First-principles data

LiPt4Au2Cd in Pmmm, (001)-plane biaxial strain: +2.4%, cell clamped out of plane by WC => DOS within ~0.2 eV of EF 0.522 states/eV per atom
Sr2SnRuO6 in C2/m by PBE => DOS within ~0.2 eV of EF 0.494 states/eV per atom, spin polarization ratio near the Fermi energy -99.78 %, maximum site-projected spin moment 1.383 μB
YInS2Cl2, sheet by GLLB-SC => me* 0.67 m_0
InAlPAs in Pmm2, under biaxial strain of +1.2% in the (001) plane by PBE => E(ε) − E(0) 2.083 meV per atom, ⟨σ∥⟩ (tension positive) 1.103 GPa
HfZr3O8 in P-42m, under biaxial strain of +1% in the (001) plane by LDA => E(ε) − E(0) 1.537 meV per atom, ⟨σ∥⟩ (tension positive) 2.585 GPa
SiGe2C in R3m by PBEsol => density 5.000 g/cm3, mean NN distance 2.103 Å, a-axis length 3.360 Å, average of the 3 shortest interatomic distances from the Si site 2.002 Å
RuIr2NbO8 in Cmm2 by LAK => DOS within ~0.4 eV of EF 0.282 states/eV per atom, spin polarization ratio near the Fermi energy 9.80 %, maximum site-projected spin moment 1.100 μB
wurtzite indium phosphide in P6_3mc, under uniaxial strain of +2% in the [0001] direction, other dimensions fixed by GW (G0W0@PBE) => calculated direct gap Eg,dir 0.924 eV; vs measured: InP (P63mc): band gap 1.42 eV (nanostructure, 300 K, photoluminescence)
SrZn5 in P6/mmm by PBEsol => volume 17.7 Å3/atom; vs measured: SrZn5 (Pnma): volume 19.59 Å³/atom (diffraction)
beta-Hg2MoO4 in P21/c, +2.4% uniaxial strain along [001], other dimensions held by r²SCAN+D3(BJ) => hole conductivity effective mass (directional harmonic mean) 0.820 m_0, E(ε) − E(0) 1.177 meV per atom, uniaxial stress (+ tensile, − compressive) 1.090 GPa
HP3-silicon disulfide, cell parameters taken from GeS2 by PBEsol+D3 => calculated band gap 2.70 eV
HfNbN2 in P4/mmm by PET-OMAD-S (machine-learned potential) => volume 10.9 Å3/atom